First-principles data

compound; symmetry; system; method; result; expt.
tetragonal LuCuOSe; P4/nmm, tetragonal; -; r2SCAN+rVV10; "mass density 8.87 g cm⁻³; formation energy ΔEcp relative to the most competing phases 33 meV/atom; E_coh 5.69 eV atom⁻¹"; -
ThCo2GeSi; I4mm; -; r2SCAN; volume 16 Å³/atom; -
tetragonal NbRh; P4/mmm, tetragonal; -; r2SCAN; volume 16 Å³/atom; volume = 15.38 Å³/atom (diffraction)
r-BS; R-3m; (0001) surface; band alignment in G0W0 (on r2SCAN's bands); "ionisation potential of the most stable crystal face from one-shot GW 6.26 eV; EA (G0W0) 2.80 eV"; -
CaAl2Ge2; P-3m1; -; PBE; formation energy -0.4 eV atom⁻¹; -
tetragonal NiThN2; P-42_1m, tetragonal; -; r2SCAN; "mass density 10.29 g cm⁻³; formation energy ΔEcp relative to the most competing phases 24 meV/atom; E_coh 6.11 eV atom⁻¹; electronic density of states at the Fermi level N(EF) 0.18 per eV per atom"; -
(110) tetragonal Nb5Sb4 surface; I4/m, tetragonal; -; RPBE; H adsorption energy (RPBE) 0.18 eV; -
tetragonal CsLi2Cl3; I4/mmm, tetragonal; -; r2SCAN+rVV10; net spin moment 0.0 μ_B/atom; -
Cs2LiAlCl6; Fm-3m; -; r2SCAN+rVV10; volume 25 Å³/atom; -
HfO2: monoclinic HfO2 with 1 Mg and 1 O added, in charge state +2, structure a2a6f1; -; -; PBEsol; ΔE vs. initial structure -0.31 eV; -
(110) cubic CaScPd2 surface; Fm-3m, cubic; -; r2SCAN+rVV10; E_surf 1.1 J/m^2; -
spinel Y2MgSe4; -; -; r2SCAN; formation energy -2.0 eV atom⁻¹; -
cubic cesium aluminate (CsAlO2); Fd-3m, cubic; -; DD-r2SCANH with spin-orbit coupling; lowest direct band-to-band transition energy minus band gap in DD-r2SCANH 0.00 eV; -
monoclinic Bi5SbO8(PO4)2; P2, monoclinic; -; HSE06; computed E_gap 2.3 eV; -
tetragonal lithium hexafluorotitanate (Li2TiF6); I4/mmm, tetragonal; -; r2SCAN+rVV10; net spin moment 0.0 μ_B/atom; -
orthorhombic TbMgNi; Cmcm, orthorhombic; -; PBEsol; volume 21 Å³/atom; -